Computed values

PET-OMat-S (machine-learned potential) run on CaMgIn (space group P4/nmm, tetragonal), at 1 GPa finished: cell volume per atom = 27.4 Å3/atom
r²SCAN+D3(BJ) run on Se2Te (space group C2) (remark: doubtful: it relaxed to a cell whose proportions differ from the given one's by over 8%) finished: cell volume per atom = 29.0 Å3/atom
rev-vdW-DF2 run on tetrabromosilane (space group I-43m, cubic) finished: cell volume per atom = 39.1 Å3/atom [experiment: SiBr4 (P21/c): volume = 33.91 Å³/atom (147 K, diffraction)]
SevenNet-0 (machine-learned potential) run on CdHg3S4 (space group R3m, rhombohedral), at 0.5 GPa finished: cell volume per atom = 26.6 Å3/atom